| compound | space group | case | theory | average volume per atom [Å³ per atom] | lab value |
|---|---|---|---|---|---|
| cesium bismuth oxide (CsBiO2) | #15 | - | DFT-r2SCAN | 25 | - |
| Pt-Cu compound PtCu2 | #164 | - | DFT-r2SCAN | 13 | - |
| bismuth gold oxide (Bi2Au4O5) | #52 | - | DFT-r2SCAN | 17 | - |
| Ge2VO6 | C2/c | - | r²SCAN+U | 13 | - |
| Ti-Sn compound Ti4Sn | #11 | - | DFT-r2SCAN | 18 | - |
| Cu4Mo5O17 | P-1 | - | r²SCAN+U | 12 | volume = 12.15 Å³/atom (diffraction) |
| Ba2SrY2Cu2PtO10 | #12 | - | r²SCAN+U+rVV10 | 14 | - |
| Na2O | Fm-3m | no spin | DFT-r2SCAN | 14 | Na2O (Fm-3m): volume = 14.25 Å³/atom (diffraction) |
| rubidium thorium telluride (Rb2Th2Te5) | #64 | - | r²SCAN+rVV10 | 37 | - |
| hafnium iron germanide (HfFeGe) | #189 | - | DFT-r2SCAN | 16 | - |
| gamma-Mg17Al12 | - | - | DFT-r2SCAN | 20 | - |
| copper chromium sulfide (CuCrS2) | #160 | - | PBE0 | 17 | volume = 16.20 Å³/atom (4 K, diffraction) |
| Mg3HgS4 | P-43m | - | DFT-r2SCAN | 23 | - |
| AuSn2P | R-3m | - | DFT-r2SCAN | 22 | - |
| chromium niobium oxide (CrNbO4) | #109 | - | r²SCAN+U | 11 | - |
| Bi2Si3O9 | #176 | - | DFT-r2SCAN | 14 | - |
| α-Si3N4 | P31c | - | DFT-r2SCAN | 10 | volume = 10.49 Å³/atom (diffraction) |
| lanthanum manganese germanide (La2MnGe4) | #38 | - | DFT-r2SCAN | 23 | - |
| Hf-Nb compound HfNb3 | #71 | - | DFT-r2SCAN | 19 | - |
| BaY2NiO5 | Immm | - | r²SCAN+U | 14 | volume = 13.65 Å³/atom (diffraction) |
| half-Heusler MgCuBi | #216 | - | DFT-r2SCAN | 21 | - |
| strontium tin telluride (SrSn3Te4) | #123 | - | r²SCAN+rVV10 | 33 | - |
| Nb2Ni3Ge | P63/mmc | - | DFT-r2SCAN | 13 | - |
| SrCaTe2 | R-3m | - | DFT-r2SCAN | 35 | - |